Simulation summary

| Formula | Space group | Case | Method | Remark | Result | lab value |
|---|---|---|---|---|---|---|
| titanium orthosilicate | C2, no. 5 | - | GGA-PBEsol | - | unit-cell edge length a 5.593 Å; lattice parameter b 9.686 Å; lattice parameter c 9.082 Å; ρ_calc 1.889 g/cm^3; ⟨d_NN⟩ 1.665 Å; interaxial angle β in the conventional cell 90.00 degrees | - |
| WSSe | - | sheet, +1.6% biaxial strain in its plane | GGA-PBEsol | doubtful | electron affinity χ 4.23 eV | - |
| ordered InGa0.5Al0.5O3 | P-6m2, no. 187 | -1% biaxial strain parallel to (0001) | MACE-MPA-0 (machine-learned potential) | - | ΔE vs. the undeformed cell 2.159 meV per atom; avg. in-plane stress (+ = tension) -3.059 GPa | - |
| hexagonal lanthanum sesquioxide | - | - | HSEsol | - | calculated electronic band gap 5.29 eV | band gap = 5.4 eV (single crystal, optical absorption edge) |
| ordered Hf0.6Zr0.4N | Immm, no. 71 | -1% biaxial strain parallel to (100) | r²SCAN | - | mean density of states in a window of roughly ±0.2 eV centred on E_F 0.282 states/eV per atom; ΔE vs. the undeformed cell 4.134 meV per atom; avg. in-plane stress (+ = tension) -5.580 GPa | - |
| ZrSi2O6 | C222 | -4.5% biaxial strain in the (100) plane, other dimensions held | DFT-LDA | - | average electron effective mass 0.65 m_e | - |
| ruthenium nickel silicide RuNi7Si4 | P-3m1, no. 164 | - | GGA-PBEsol | doubtful: the average over energy may be far from the value at the Fermi level itself, and can even change the other way | mean density of states in a window of roughly ±0.4 eV centred on E_F 0.547 states/eV per atom | - |
| ordered In0.5Ga0.5As | P3m1, no. 156 | -0.5% biaxial strain parallel to (0001) | PET-OMat-S (machine-learned potential) | - | average volume per atom 26.5 Å^3/atom | - |
| ordered W0.5Mo0.5O3 | - | 2D sheet, +2% in-plane uniaxial strain perpendicular to the shortest lattice vector | GGA-PBE | doubtful | electron affinity χ 7.24 eV | - |
| In2SSe2 | P-3m1, no. 164 | -1% biaxial strain parallel to (0001) | r²SCAN+D3(BJ) | - | average volume per atom 24.5 Å^3/atom | - |
| ordered PbS0.5Te0.5 | Pm, no. 6 | - | B3LYP | - | calculated minimum direct band gap 1.482 eV | - |
| Cu2NiAl | F-43m | - | GGA-PBE | - | heat of formation -0.27 eV per atom | - |